Simulation summary

| compound | symmetry | system | method | remark | result | observed |
|---|---|---|---|---|---|---|
| Zr6MnNi | I4/mmm, #139 | - | r²SCAN | - | E_f -0.03 eV per atom | - |
| carbon tetrabromide | Fdd2, #43 | - | r²SCAN+D3(BJ) | - | volume per atom 31.3 A^3/atom | CBr4 (C2/c): volume 31.88 Å³/atom (diffraction) |
| Ca3FeN3 | Cmcm, #63 | - | PET-OMat-S (machine-learned potential) | - | shear modulus (VRH average) 46.56 GPa; Young's modulus E in the Hill approximation 117.6 GPa; Hill-averaged Poisson ratio 0.263; polycrystalline P-wave velocity 6.561 km s⁻¹; aggregate shear-wave velocity VS 3.722 km s⁻¹; ΘD (elastic) 495.3 K | - |
| AgCuCdSiTe4 | I-4 | -0.8% biaxial strain in the (001) plane | LDA | - | computed Eg 0.29 eV | - |
| Sr2Au6In | Fm-3m, #225 | under 1.5 GPa | PBEsol | - | computed Eg 0.00 eV | - |
| RuPd3Co2 | P3m1, #156 | - | r²SCAN | - | computed Eg 0.00 eV | - |
| LaNiO3 | Imma | -4.5% biaxial strain in the (001) plane | SOGGA | - | volume per atom 10.4 A^3/atom | unstrained LaNiO3 (R-3c): volume 11.25 Å³/atom (diffraction) |
| ScCu | Pm-3m, #221 | using the ScAg cell parameters | PBEsol | - | bulk modulus K 47 GPa | - |
| CsMnOsO6 | P-31m, #162 | - | LDA | - | computed Eg 0.00 eV | - |
| Zr2CuAsP | P3m1, #156 | under 5 GPa | HSE06 | - | volume per atom 16.5 A^3/atom | - |
| Mn2RuC6As6 | P-31m, #162 | - | r²SCAN | not the ground state; doubtful | orientationally averaged effective hole mass (harmonic average) 0.978 m₀ | - |
| Sn6Te5Se | C2/m | - | r²SCAN+SOC | - | E_f -0.27 eV per atom | - |
| LaAu | Pnma, #62 | - | HSE06 | doubtful: it includes the strain energy of another functional's geometry | E_f -0.84 eV per atom | - |
| ZrWGe | I4/mmm | - | MACE-MPA-0 (machine-learned potential) | without LO-TO splitting | highest phonon wavenumber at q = 0 (without LO–TO splitting) 230 1/cm | - |
| InTa3Bi5 | P6/mmm | -3% biaxial strain in the (10-10) plane | CHGNet 0.3.0 (machine-learned potential) | - | volume per atom 28.0 A^3/atom | - |
| Zn2SbFe3O8 | R-3m, #166 | - | r²SCAN | - | ρ 5.776 g/cm³; average distance from each atom to its closest neighbor 1.997 Å; cell parameter a 5.966 Å; cell length c 15.34 Å; mean bond length between the Fe site and its 6 nearest neighbours 2.093 Å | - |
| CrPt2 | Cm | - | LDA | - | D(E) averaged from about 0.2 eV below to about 0.2 eV above EF 1.389 states/eV per atom | - |
| CoIrSi | P63/mmc, #194 | - | optB88-vdW | - | D(E) averaged from about 0.2 eV below to about 0.2 eV above EF 0.660 states/eV per atom | - |
| Mg3Cu3As4 | P-43m | - | PET-OMat-S (machine-learned potential) | - | frequency of the lowest Γ-point optical mode (negative values denote imaginary frequencies) 40.97 1/cm | - |
| Ti2Al3Co3 | R-3m | - | r²SCAN | - | elastic modulus C44 85.06 GPa; Hill-averaged Poisson ratio 0.246; polycrystalline P-wave velocity 7.178 km s⁻¹; aggregate shear-wave velocity VS 4.163 km s⁻¹; ΘD (elastic) 583.0 K | - |
| Cu2FeAl | Fm-3m, #225 | - | TM | not the ground state | magnetic moment 0.69 μ_B/atom | - |
| FeCo5Ga2 | I4/mmm | - | WC | - | D(E) averaged from about 0.2 eV below to about 0.2 eV above EF 0.926 states/eV per atom; DOS spin polarization near EF -57.40 %; largest on-site spin moment 2.689 μ_B | - |
| Al8C2S7O | Cm, #8 | - | MS-PBEl | doubtful | orientationally averaged effective hole mass (harmonic average) 1.248 m₀ | - |
| LaIr2GaSi | I4mm, #107 | - | HSE06 | - | volume per atom 18.1 A^3/atom | - |
| H6InGaN2F6 | Cm | - | PET-OMat-S+D3(BJ) (machine-learned potential) | - | volume per atom 10.1 A^3/atom | - |
| PdNi2Zn | P4/mmm, #123 | - | PBEsol | - | elastic modulus C12 180.8 GPa; elastic modulus C13 159.0 GPa; elastic modulus C33 240.9 GPa; elastic modulus C44 100.1 GPa; largest on-site spin moment 0.493 μ_B; Hill-averaged Poisson ratio 0.344 | - |
| La3IrNi2Pb3 | P-62m, #189 | - | r²SCAN | - | volume per atom 23.6 A^3/atom | - |
| Be2Zn3S3Te2 | R3m, #160 | sheared by +5.4% between the [0001] and [1-100] axes | DD-r²SCANH | - | computed Eg 1.92 eV | - |
| InGa4NAs4 | R3m, #160 | - | PET-MAD-S 1.6 (machine-learned potential) | - | shear modulus (VRH average) 41.79 GPa; Young's modulus E in the Hill approximation 105.0 GPa; elastic modulus C11 136.4 GPa; elastic modulus C12 42.21 GPa; elastic modulus C13 35.19 GPa; elastic modulus C33 149.8 GPa | - |
| C3H5AuFAs | P21/m | - | rVV10 | - | frequency of the lowest Γ-point optical mode (negative values denote imaginary frequencies) -165.2 1/cm | - |
| Ru4FeAl3 | P4/mmm, #123 | uniaxial strain ε = -2.25% along [001] | PET-OMat-S (machine-learned potential) | - | volume per atom 13.2 A^3/atom | - |
| K2FeSe2 | Ibam, #72 | - | r²SCAN | - | E_f -1.06 eV per atom | - |